Calculated properties

When fcc Cu is calculated with revPBE, the mean atomic volume is 12.3 Å3/atom. Experiment gives it a volume of 11.49 Å³/atom (180 K, diffraction).
We ran MACE-MPA-0 (machine-learned potential) on monoclinic Ru3Al4 (space group Cm, #8) and found that its mean atomic volume is 14.6 Å3/atom.
When monoclinic ZrGeO4 (space group P21/c, #14) is calculated with DFT-PBEsol, the mean atomic volume is 11.2 Å3/atom. In experiments on ZrGeO4 (I41/a), the volume is 10.41 Å³/atom (diffraction).
When TaWSe4 (space group C2/m) (+1.5% biaxial strain in the (100) plane) is calculated with PBE+D3(BJ), the mean atomic volume is 21.1 Å3/atom.
When cubic Na2WO4 (space group Fd-3m, #227) (biaxial ε∥ = +0.8%, (001) plane) is calculated with DFT-PBEsol, the mean atomic volume is 13.7 Å3/atom. In the lab, unstrained Na2WO4 (Fd-3m) shows a volume of 13.59 Å³/atom (298 K, diffraction).
When NaAuBr2 (space group R-3m) is calculated with PET-OMat-S (machine-learned potential), the mean atomic volume is 26.2 Å3/atom.
We ran revPBE on tetragonal ZrSiS (space group P4/nmm, #129) and found that its mean atomic volume is 17.4 Å3/atom. In experiments on ZrSiS (P4/nmm), the volume is 16.86 Å³/atom (diffraction).
We ran DFT-PBE on trigonal Hf3ZrNb2N6 (space group P3m1, #156) (biaxial ε∥ = -1.2%, (0001) plane) and found that its mean atomic volume is 11.3 Å3/atom.